Computed values

ferroelectric orthorhombic ZrO₂ by LDA -> calculated lowest direct band-gap energy E_dir 3.869 eV [expt.: ZrO2 (monoclinic, P21/c): smallest direct gap 5.3 eV (electron energy loss spectroscopy)]
orthorhombic KBiHf₂O₆ [#38], at 8 GPa by GW (G0W0 from PBE) -> calculated lowest direct band-gap energy E_dir 5.372 eV
orthorhombic ordered Mg₀.₇₅Cd₀.₂₅F₂ [#65], [100] axis strained by +4.5%, remaining dimensions unchanged by PBE0@PBE -> calculated lowest direct band-gap energy E_dir 8.000 eV
monoclinic KScCd₂F₈ [#8] by WC -> calculated lowest direct band-gap energy E_dir 3.924 eV
orthorhombic Mg₂SnO₄ [#55] by PBE -> calculated lowest direct band-gap energy E_dir 2.743 eV
rhombohedral ordered ZnS₀.₈Se₀.₂ [#160] by PBE -> calculated lowest direct band-gap energy E_dir 1.470 eV
tetragonal Pb₂SnTiO₆ [#107] by LDA -> calculated lowest direct band-gap energy E_dir 2.611 eV
cubic Ba₃WS₆ [#225] by rSCAN -> calculated lowest direct band-gap energy E_dir 0.361 eV
trigonal Ge₃Br₂I₄ [#164], +2% isotropic strain within the (0001) plane by rSCAN -> calculated lowest direct band-gap energy E_dir 1.515 eV
orthorhombic VSbO₅ [#38] by HSEsol -> calculated lowest direct band-gap energy E_dir 1.999 eV
LaBiIn2O6 [P-3m1] by HSEsol -> calculated lowest direct band-gap energy E_dir 3.604 eV
SOD-MgO by r2SCAN -> calculated lowest direct band-gap energy E_dir 3.399 eV [expt.: MgO (Fm-3m): band gap 7.7 eV (approximate)]
trigonal GaAl₂As₃ [#156], -2.4% isotropic strain within the (0001) plane by PBEsol -> calculated lowest direct band-gap energy E_dir 1.239 eV
CsCl-type CsAu, ε_[001] = -1.2%, uniaxial by HSE06@PBE -> calculated lowest direct band-gap energy E_dir 1.946 eV
trigonal ordered Si₀.₅Ge₀.₅ [#156] by HSE06 -> calculated lowest direct band-gap energy E_dir 1.527 eV
orthorhombic Cd₂ZnF₆ [#71], at 6 GPa by GLLB-SC -> calculated lowest direct band-gap energy E_dir 6.449 eV
hexagonal BP [#187] by PBE0@PBE -> calculated lowest direct band-gap energy E_dir 1.804 eV [expt.: BP (F-43m): smallest direct gap 4.25 eV (film, photo- and electroreflectance)]
tetragonal Ga₂AlPAs₂ [#119] by PBEsol -> calculated lowest direct band-gap energy E_dir 1.262 eV
HfTi3O8 [P3m1] by GFN1-xTB (tight binding) -> calculated lowest direct band-gap energy E_dir 3.069 eV
Li3AgAuBr5 [Imm2] by LDA -> calculated lowest direct band-gap energy E_dir 1.475 eV
monoclinic SnSiGeO₆ [#3] by TPSS -> calculated lowest direct band-gap energy E_dir 3.360 eV
Mo4S5Se3 [Pm], Pm order with 25% unlike pairs by rVV10 -> calculated lowest direct band-gap energy E_dir 1.206 eV
Si-XII, +2% isotropic strain within the (0001) plane by HSE03 -> calculated lowest direct band-gap energy E_dir 1.322 eV [expt.: unstrained Si (Fd-3m): smallest direct gap 3.34 eV (at zone centre)]
tetragonal MgNb₂O₆ [#136] by HSE06@PBE -> calculated lowest direct band-gap energy E_dir 4.057 eV [expt.: MgNb2O6 (Pbcn): optical gap 4.2 eV (single crystal, 15 K, optical absorption edge)]